First-principles data

formula  space group  case  method  remark  electron affinity χ [eV]  measured
GaAl2As3  Imm2, #44  (010) surface, 6.1 Å film  SCAN  -  4.83  -
KAg2SbTe4  I-42m, #121  (100) surface, 11.0 Å film  PBEsol  -  4.26  -
Ga2SeS  Pmn21  (100) surface, 9.3 Å film  PBEsol+D3(BJ)  -  4.13  -
MgCd3S2Se2  Cm, #8  (010) surface, 8.4 Å film  HSE06@PBE  -  3.88  -
NaScZn4N4  P2/m, #10  (100) surface, 5.8 Å film  PBEsol  -  2.93  -
HfOTe  P3m1, #156  (11-20) surface, 3.5 Å film  optB88-vdW  -  3.88  -
vacancy-ordered double perovskite Cs2TeI6  -  (111) surface, 6.7 Å film  SCAN  -  4.11  -
SnO2  P3121, #152  (0001) surface, 6.3 Å film  HSE06@PBE  -  6.21  SnO2 (P42/mnm): electron affinity = 4.9 eV
Al2InGa3Sb6  Cm  (010) surface, 19.7 Å film  LDA  -  4.38  -
GeSnPCl  R3m  (11-20) surface, 5.9 Å film  PBE  -  4.41  -
SnS2  -  2D sheet  HSE06  -  4.91  -
B1 PbS  -  (001) surface, 14.7 Å film  PBE  -  3.53  PbS (Fm-3m): electron affinity = 4.6 eV (300 K)
HfTiO4  P2/c  (001) surface, 10.2 Å film  revPBE  -  3.82  -
Bi2Sb2Se3Te3  Cm, #8  2D sheet, 3 layers  r²SCAN+D3(BJ)-ATM  doubtful  5.14  -
YLuO3  P3m1  (11-20) surface, 5.4 Å film  PBEsol  -  1.63  -
Pb2SO  -  sheet  LAK  -  2.82  -
HgZnSSe  P3m1  (11-20) surface, 8.0 Å film  HSEsol  -  4.13  -
Al3PAs2  I-4m2, #119  (100) surface, 5.9 Å film  LDA  -  5.33  -
W3MoS7Te  Cm, #8  2D sheet, 1 layer  r²SCAN+D3(BJ)  doubtful  3.68  -
t-ZrO2  -  (100) surface, 9.0 Å film  HSE06@PBE  -  1.38  ZrO2 (phase not stated): electron affinity = 2.07 eV
InSe  R3m  sheet, 2 layers  PBE+D3  -  4.55  InSe (layered, R3m): electron affinity = 4.45 eV (few layers)
Sn2Ge6S3Se5  Pm, #6  2D sheet, 1 layer  rev-vdW-DF2  -  3.82  -
Mg3H2Cl4  I4/mmm, #139  (100) surface, 7.3 Å film  PBEsol  -  2.97  -
Hf3S5Se  Cm, #8  2D sheet, 2 layers  rVV10  -  5.26  -
GaSb  -  (110) surface, 8.8 Å film  PBE+D3(BJ)  -  3.99  electron affinity = 4.06 eV (single crystal, (110) face, photoelectric threshold minus gap)
CdZnSeTe  R3m  (11-20) surface, 4.4 Å film  HSE06@PBE  -  3.31  -
CsInTe3  P21/c, #14  (010) surface, 13.3 Å film  LDA  -  3.28  -
corundum-type In2O3  R-3c  (0001) surface, 14.5 Å film  PBEsol  -  5.14  In2O3 (Ia-3): electron affinity = 4.45 eV
LiZnP  -  (110) slab, about 8 Å thick, with Ag for the outermost Li  r2SCAN  -  3.74  -
Bi4SSe5  C2/m  sheet, 1 layer  PBE+D3(BJ)  -  4.99  -
2H-AlP  -  (11-20) surface, 15.5 Å film  LDA  -  4.00  -
Li3Sb  Fm-3m, #225  (110) surface, 13.9 Å film  PBE  -  2.82  Li3Sb (hexagonal, P63/mmc): electron affinity = 2.9 eV (n-type)